Calculated properties

At the r²SCAN level, Ag2HgGeSe4 (I-42m) shows a lattice constant a of 5.924 Å, a lattice constant c of 12.13 Å, a density of 6.280 g/cm³, a mean distance to the nearest neighbour of 2.490 Å and a shortest distance between two atoms of 2.389 Å.
At the r²SCAN level, In_Cd in MgCdZnO3 (C2/m) (doped with 12.5% indium) shows a lattice constant a of 13.87 Å, a lattice constant b of 3.095 Å, a lattice constant c of 6.251 Å, a mean distance from the doped site to its 6 nearest neighbours of 2.199 Å and a change in volume per atom of 0.853 %.
At the r²SCAN level, BeP2 (P41212) shows a lattice constant a of 4.800 Å and a lattice constant c of 17.11 Å.
According to r²SCAN, Ti4MoC4 (I4/m) has a lattice constant a of 6.799 Å, a lattice constant c of 4.346 Å, a density of 5.545 g/cm³, a mean distance to the nearest neighbour of 2.061 Å and a shortest distance between two atoms of 2.053 Å.
According to r²SCAN, CsBeBr3 (Cmc21) has a lattice constant a of 7.538 Å, a lattice constant b of 14.22 Å, a lattice constant c of 6.286 Å, a density of 3.761 g/cm³, a mean distance to the nearest neighbour of 2.471 Å and a shortest distance between two atoms of 2.148 Å.
According to r²SCAN, Pd2InO4 (C2/c) has a lattice constant a of 7.973 Å, a lattice constant b of 9.982 Å and a lattice constant c of 5.636 Å.
According to r2SCAN+D3(BJ), Pd_Sb (site 2 of 3) in SbTe (P-3m1) (1 out of 24) has a lattice constant a of 4.267 Å, a lattice constant c of 24.02 Å, a mean distance from the doped site to its 6 nearest neighbours of 2.855 Å and a change in volume per atom of -2.228 %.
According to r2SCAN+D3(BJ), VSn2PtS8 (Cm) has a lattice constant a of 13.10 Å, a lattice constant b of 3.553 Å, a lattice constant c of 12.22 Å, a density of 4.871 g/cm³, a mean distance to the nearest neighbour of 2.439 Å and a β of the conventional cell of 117.5 °.
According to HSE, S_O in 3R-CuInO2 (doped with 12.5% sulfur) has a lattice constant a of 3.371 Å, a lattice constant c of 17.51 Å, a mean distance from the doped site to its nearest neighbour of 2.133 Å and a change in volume per atom of 4.209 %.
At the r²SCAN level, Hf substituting for Nb (next to 1 C and 5 N) in ZrNbCN (P4mm) (25% Hf) shows a lattice constant a of 3.223 Å, a lattice constant c of 18.29 Å, a mean distance from the doped site to its 6 nearest neighbours of 2.274 Å and a change in volume per atom of 0.992 %.
According to r²SCAN, Ca2Pt3CuGa4 (P-4m2) has a lattice constant a of 4.248 Å and a lattice constant c of 10.29 Å.
According to r²SCAN, MgY2HfO6 (R3) has a lattice constant a of 5.545 Å and a lattice constant c of 14.30 Å.
According to r²SCAN, Ti5Nb3C4 (Cm) has a lattice constant a of 10.62 Å, a lattice constant b of 6.100 Å and a lattice constant c of 6.114 Å.
At the rev-vdW-DF2 level, AcHBrI (R3m) shows a lattice constant a of 4.319 Å and a lattice constant c of 22.24 Å.
At the GGA-PBEsol level, Bi_In in Cu3Au-type Ni3In (1 out of 8) shows a lattice constant a of 3.693 Å, a mean distance from the doped site to its 12 nearest neighbours of 2.636 Å and a change in volume per atom of 0.815 %.
At the r²SCAN level, Ta_Zr in ZrPdNiSn (F-43m) (1 out of 8) shows a lattice constant a of 6.438 Å, a mean distance from the doped site to its 8 nearest neighbours of 2.629 Å and a change in volume per atom of -0.371 %.
According to r²SCAN, Hf4Ir3Cu (Pmm2) has a lattice constant a of 3.168 Å, a lattice constant b of 4.386 Å and a lattice constant c of 10.18 Å.
Experimentally, RuSn2 (I4/mcm) has a = 6.389, c = 5.693 Å (diffraction). According to r²SCAN, RuSn2 (I4/mcm) has a lattice constant a of 6.379 Å and a lattice constant c of 5.774 Å.
At the GGA-PBEsol level, CoCu (R3m) shows a lattice constant a of 2.469 Å and a lattice constant c of 49.39 Å.
According to r²SCAN, Cu2HgSnS2Se2 (P1) has a lattice constant a of 6.929 Å, a lattice constant b of 6.970 Å, a lattice constant c of 8.038 Å, a density of 6.043 g/cm³, a mean distance to the nearest neighbour of 2.381 Å and a mean distance from Cu to its 4 nearest neighbours of 2.373 Å.
According to r²SCAN, P_S (next to 4 Cd) in ordered Cd0.8Hg0.2S0.4Se0.6 (P1) (1 out of 6) has a lattice constant a of 4.265 Å, a lattice constant b of 6.033 Å, a lattice constant c of 11.32 Å, a mean distance from the doped site to its 4 nearest neighbours of 2.500 Å and a change in volume per atom of -0.083 %.
At the r²SCAN level, LaYAgCu (P4mm) shows a lattice constant a of 3.604 Å, a lattice constant c of 7.394 Å, a density of 6.903 g/cm³, a mean distance to the nearest neighbour of 3.062 Å and a shortest distance between two atoms of 2.976 Å.
At the GGA-PBEsol level, Na3WO3F3 (R3) shows a lattice constant a of 5.631 Å, a lattice constant c of 14.69 Å, a density of 4.418 g/cm³, a mean distance to the nearest neighbour of 2.036 Å and a mean distance from Na to its 6 nearest neighbours of 2.366 Å.
According to r²SCAN, Ti_Zr in Zr3Au2Al (Fd-3m) (1 out of 12) has a lattice constant a of 12.31 Å, a mean distance from the doped site to its 14 nearest neighbours of 3.154 Å and a change in volume per atom of -1.063 %.